First-principles data

We ran r2SCAN on BiSnO2F (P21/m) (remark: without LO-TO splitting) and found that its highest optical phonon frequency at Γ is 512 cm^-1.

We ran r²SCAN+rVV10 on Rb4La3YS8 (R-3m) (remark: without LO-TO splitting) and found that its highest optical phonon frequency at Γ is 264 cm^-1.

When 2H-CrS2 (P63/mmc) is calculated with r²SCAN+rVV10 (remark: without LO-TO splitting), the highest optical phonon frequency at Γ is 464 cm^-1.

We ran r2SCAN on Ba3YB9O18 (P63/m) (remark: has imaginary modes; without LO-TO splitting) and found that its highest optical phonon frequency at Γ is 1545 cm^-1.

We ran r²SCAN+rVV10 on Ta2Mo2O11 (R-3m) (remark: has imaginary modes; without LO-TO splitting) and found that its highest optical phonon frequency at Γ is 1061 cm^-1.

When ZrS2 (P6_3/mmc) is calculated with r²SCAN+rVV10 (remark: has imaginary modes; without LO-TO splitting), the highest optical phonon frequency at Γ is 355 cm^-1. Experiment gives ZrS2 (P-3m1) a highest zone-centre phonon of 335 cm⁻¹ (Raman at room temperature).

We ran r2SCAN on Fr3Rb2IO6 (C2/m) (remark: has imaginary modes; without LO-TO splitting) and found that its highest optical phonon frequency at Γ is 630 cm^-1.

We ran r2SCAN on Cu4TiTe4 (I-42m) (remark: without LO-TO splitting) and found that its highest optical phonon frequency at Γ is 281 cm^-1.

When AlB2-type TiB2 is calculated with r2SCAN (remark: without LO-TO splitting), the highest optical phonon frequency at Γ is 892 cm^-1.

When FeAl6 (Cmcm) is calculated with r2SCAN (remark: without LO-TO splitting), the highest optical phonon frequency at Γ is 466 cm^-1.

When c-BAs is calculated with r2SCAN (remark: without LO-TO splitting), the highest optical phonon frequency at Γ is 698 cm^-1. In experiments on BAs (F-43m), the highest zone-centre phonon is 697.7 cm⁻¹ (zinc blende, single crystal, Raman spectroscopy).

When Ca2PbSi3O9 (P-1) is calculated with r2SCAN (remark: without LO-TO splitting), the highest optical phonon frequency at Γ is 1037 cm^-1.

When Sr2CaAsN (Imma) is calculated with r²SCAN+rVV10 (remark: has imaginary modes; without LO-TO splitting), the highest optical phonon frequency at Γ is 430 cm^-1.

We ran r2SCAN on hexagonal Ga2S3 (P6_1) (remark: without LO-TO splitting) and found that its highest optical phonon frequency at Γ is 406 cm^-1. In experiments on Ga2S3 (Cc), the highest zone-centre phonon is 407 cm⁻¹ (powder, Raman scattering).

When La3UO6Cl3 (P6_3/m) is calculated with r2SCAN (remark: without LO-TO splitting), the highest optical phonon frequency at Γ is 703 cm^-1.

When TlAuH2Cl8 (P-1) is calculated with r²SCAN+rVV10 (remark: without LO-TO splitting), the highest optical phonon frequency at Γ is 2200 cm^-1.

We ran r2SCAN on SrCa2O3 (P-3m1) (remark: without LO-TO splitting) and found that its highest optical phonon frequency at Γ is 503 cm^-1.

When PdAs2O6 (P-31m) is calculated with r2SCAN (remark: without LO-TO splitting), the highest optical phonon frequency at Γ is 749 cm^-1.

We ran r2SCAN on Pt5Se4 (P21/c) (remark: without LO-TO splitting) and found that its highest optical phonon frequency at Γ is 245 cm^-1.

When Ag3CuIn4Te8 (P-4) is calculated with r²SCAN+rVV10 (remark: without LO-TO splitting), the highest optical phonon frequency at Γ is 176 cm^-1.

We ran r2SCAN on LaMgSn2 (I-42m) (remark: without LO-TO splitting) and found that its highest optical phonon frequency at Γ is 208 cm^-1.

We ran r2SCAN on La5InS8 (I-4) (remark: without LO-TO splitting) and found that its highest optical phonon frequency at Γ is 278 cm^-1.

When GeVO4 (I4_1md) is calculated with r²SCAN+U (remark: without LO-TO splitting), the highest optical phonon frequency at Γ is 835 cm^-1.

We ran r²SCAN+rVV10 on Cd2As3I (C2/c) (remark: without LO-TO splitting) and found that its highest optical phonon frequency at Γ is 265 cm^-1.

We ran r²SCAN+U on MnAlO3 (P-1) (remark: without LO-TO splitting) and found that its highest optical phonon frequency at Γ is 760 cm^-1.

When PdF2-type CoF2 is calculated with r²SCAN+U (remark: without LO-TO splitting), the highest optical phonon frequency at Γ is 449 cm^-1.

We ran r²SCAN+U on ZnCoSi2O6 (C2/c) (remark: without LO-TO splitting) and found that its highest optical phonon frequency at Γ is 1062 cm^-1.

When Ag2SnTe2S (Cmc2_1) is calculated with r²SCAN+rVV10 (remark: without LO-TO splitting), the highest optical phonon frequency at Γ is 286 cm^-1.

We ran r2SCAN on Yb2AlSi2 (P4/mbm) (remark: without LO-TO splitting) and found that its highest optical phonon frequency at Γ is 405 cm^-1.

We ran r2SCAN on BaGe7P12 (R-3) (remark: without LO-TO splitting) and found that its highest optical phonon frequency at Γ is 441 cm^-1.

When vivianite (Fe3(PO4)2·8H2O) is calculated with r²SCAN+U+rVV10 (remark: without LO-TO splitting), the highest optical phonon frequency at Γ is 3564 cm^-1.

When Bi2GeSe4 (R-3m) is calculated with r²SCAN+rVV10 (remark: without LO-TO splitting), the highest optical phonon frequency at Γ is 188 cm^-1.